Simulation summary

According to r2SCAN-L, Cd₂SnPbGe₂P₂As₂ (P1) ((100) plane strained biaxially by +1.6%, remaining dimensions unchanged) has an average DOS within approximately ±0.2 eV of the Fermi level of 0.080 states/eV per atom. According to GAM, MnGaGe (P4/nmm) has an average DOS within approximately ±0.2 eV of the Fermi level of 0.559 states/eV per atom, a spin polarization ratio near the Fermi energy of -25.61 % and a largest atomic spin magnetic moment of 3.283 μ_B. In experiments on it, the ordered moment is 1.66 μB (Cu2Sb type, for Mn, M(I) site). At the r²SCAN level, YAg2Ga2 (I4/mmm) shows an average DOS within approximately ±0.2 eV of the Fermi level of 0.477 states/eV per atom. According to rev-vdW-DF2, WN (Pm-3m) has an average DOS within approximately ±0.2 eV of the Fermi level of 0.282 states/eV per atom. According to r²SCAN, Nb₂GaC MAX phase (+0.75% equibiaxial strain in (0001)) has an average DOS within approximately ±0.2 eV of the Fermi level of 0.430 states/eV per atom, an E_strained − E_unstrained of 1.451 meV atom⁻¹ and a mean biaxial stress (tension positive) of 2.056 GPa. At the TM level, MgZrPtAg (F-43m) shows an average DOS within approximately ±0.2 eV of the Fermi level of 0.691 states/eV per atom and an average Fermi velocity of 4.116 10⁵ m/s. At the OFR2 level, Y₃N (R3̄c) shows an average DOS within approximately ±0.2 eV of the Fermi level of 1.173 states/eV per atom. At the r2SCAN+D3(BJ) level, 3R-NbSe2 (R3m) (-1.5% uniaxial strain along [11-20]) shows an average DOS within approximately ±0.2 eV of the Fermi level of 0.896 states/eV per atom, an average Fermi velocity of 2.395 10⁵ m/s, an E_strained − E_unstrained of 2.155 meV atom⁻¹ and a uniaxial normal stress (compression negative) of -2.147 GPa. At the rVV10 level, YbMn₂Sb₂ (P3̄m1) (remark: not the ground state; doubtful: it relaxed to a cell whose proportions differ from the given one's by over 8%; 4f moments left out) shows an average DOS within approximately ±0.2 eV of the Fermi level of 1.153 states/eV per atom, a spin polarization ratio near the Fermi energy of -42.50 % and a largest atomic spin magnetic moment of 3.179 μ_B. In the lab, YbMn2Sb2 (P-3m1) shows an ordered moment of 3.6 μB (for Mn, give or take 0.1, by neutron diffraction). At the HSEsol level, CaCo₂Ge₂ (I4/mmm) shows an average DOS within approximately ±0.2 eV of the Fermi level of 0.215 states/eV per atom. At the r2SCAN+rVV10 level, ScPtPdIn (F4̄3m) shows an average DOS within approximately ±0.2 eV of the Fermi level of 0.445 states/eV per atom and an average Fermi velocity of 7.118 10⁵ m/s. At the r²SCAN level, LaBiRuAlO6 (R3) (at 6 GPa) shows an average DOS within approximately ±0.2 eV of the Fermi level of 0.398 states/eV per atom, a spin polarization ratio near the Fermi energy of -99.87 % and a largest atomic spin magnetic moment of 0.643 μ_B. At the HSE06 level, SrPtGe₃ (I4mm) (under 5 GPa) shows an average DOS within approximately ±0.2 eV of the Fermi level of 0.267 states/eV per atom. At the v2-sregTM level, SrAgGaN (P4/nmm) (at the lattice parameters of SrCuGaN) (remark: doubtful) shows an average DOS within approximately ±0.2 eV of the Fermi level of 0.223 states/eV per atom. According to HSE06, Ta₄MoW₅ (P4/mmm) has an average DOS within approximately ±0.2 eV of the Fermi level of 0.483 states/eV per atom, a modulus of rigidity (Hill average) of 85.55 GPa, a Young's modulus E in the Hill approximation of 232.4 GPa, a stiffness matrix element C11 of 412.7 GPa, a stiffness matrix element C12 of 217.0 GPa and a stiffness matrix element C13 of 193.6 GPa. According to r²SCAN, Zr3B4 (Immm) has an average DOS within approximately ±0.2 eV of the Fermi level of 0.438 states/eV per atom. According to r²SCAN, Co₄CuAgAl₂ (Cmmm) (+4.5% equibiaxial strain in (001)) has an average DOS within approximately ±0.2 eV of the Fermi level of 0.438 states/eV per atom, a spin polarization ratio near the Fermi energy of -21.19 %, a largest atomic spin magnetic moment of 1.697 μ_B, an E_strained − E_unstrained of 40.94 meV atom⁻¹ and a mean biaxial stress (tension positive) of 11.00 GPa. At the HSE12s level, SrIrZn₂ (R3m) (-4.5% equibiaxial strain in (0001)) shows an average DOS within approximately ±0.2 eV of the Fermi level of 0.287 states/eV per atom, an average Fermi velocity of 5.446 10⁵ m/s, an E_strained − E_unstrained of 62.53 meV atom⁻¹ and a mean biaxial stress (tension positive) of -9.722 GPa. At the r2SCAN+D3(BJ)-ATM level, MgHf4InC2 (P-6m2) shows an average DOS within approximately ±0.2 eV of the Fermi level of 0.425 states/eV per atom. At the GGA-PBEsol level, Cu₃Ni₄Ge₂ (P3̄m1) shows an average DOS within approximately ±0.2 eV of the Fermi level of 0.569 states/eV per atom. At the HSE06 level, Y₂AgGe (Amm2) shows an average DOS within approximately ±0.2 eV of the Fermi level of 0.452 states/eV per atom, an average Fermi velocity of 3.490 10⁵ m/s, a modulus of rigidity (Hill average) of 45.52 GPa, a Young's modulus E in the Hill approximation of 113.2 GPa, a Poisson's ratio (Voigt–Reuss–Hill average) of 0.244 and a longitudinal sound speed in the polycrystalline material of 4.688 km s⁻¹. According to r²SCAN, Ag₂Au₂SnSb (P4mm) has an average DOS within approximately ±0.2 eV of the Fermi level of 0.301 states/eV per atom. According to PBEsol+SOC, SrPdP (P6₃/mmc) has an average DOS within approximately ±0.2 eV of the Fermi level of 0.592 states/eV per atom. At the GGA-PBEsol level, Hg₄S₂SeTe (C2/m) (at the lattice parameters of Pb₄S₂SeTe) (remark: doubtful: a control may not isolate what it is meant to, or may not be quite as described) shows an average DOS within approximately ±0.2 eV of the Fermi level of 0.355 states/eV per atom. According to HSE06, ZrIr₂Zn (P4/mmm) has an average DOS within approximately ±0.2 eV of the Fermi level of 0.155 states/eV per atom and an average Fermi velocity of 5.698 10⁵ m/s. According to SG4, SnSi₃ (Cmcm) (-2% equibiaxial strain in (001)) has an average DOS within approximately ±0.2 eV of the Fermi level of 0.187 states/eV per atom, an E_strained − E_unstrained of 8.646 meV atom⁻¹ and a mean biaxial stress (tension positive) of -2.941 GPa. According to HSE06, MgHf₃N₄ (Pm3̄m) has an average DOS within approximately ±0.2 eV of the Fermi level of 0.128 states/eV per atom, a modulus of rigidity (Hill average) of 186.9 GPa, a Young's modulus E in the Hill approximation of 453.0 GPa, a stiffness matrix element C11 of 522.2 GPa, a stiffness matrix element C12 of 131.9 GPa and a stiffness matrix element C44 of 181.6 GPa. At the GGA-PBEsol level, AlGa₂Ge (P4/mmm) shows an average DOS within approximately ±0.2 eV of the Fermi level of 0.383 states/eV per atom, a Drude ħω_p (rms average over x, y and z) of 11.12 eV, an unscreened plasma energy in the basal plane of 10.95 eV, an ωp ∥ c of 11.45 eV, a ρ × λ (directional average) of 6.122 10⁻¹⁶ Ω m² and a bulk resistivity × MFP, basal plane of 6.303 10⁻¹⁶ Ω m². At the HSE06 level, Li₂CrO₂ (P3̄m1) (remark: not the ground state) shows an average DOS within approximately ±0.2 eV of the Fermi level of 0.071 states/eV per atom, a spin polarization ratio near the Fermi energy of -0.06 % and a largest atomic spin magnetic moment of 2.643 μ_B. At the r²SCAN level, Zr5Ru3 (P4/mmm) (-0.75% uniaxial strain along [110]) shows an average DOS within approximately ±0.2 eV of the Fermi level of 0.649 states/eV per atom, an E_strained − E_unstrained of 0.501 meV atom⁻¹ and a uniaxial normal stress (compression negative) of -1.182 GPa. At the HSE06 level, ScRhPdCd (F4̄3m) shows an average DOS within approximately ±0.2 eV of the Fermi level of 0.459 states/eV per atom and an average Fermi velocity of 4.525 10⁵ m/s. According to r²SCAN, ScAgPdIn (I4̄m2) (at the lattice parameters of ScIrPdIn) has an average DOS within approximately ±0.2 eV of the Fermi level of 0.471 states/eV per atom and an average Fermi velocity of 5.087 10⁵ m/s.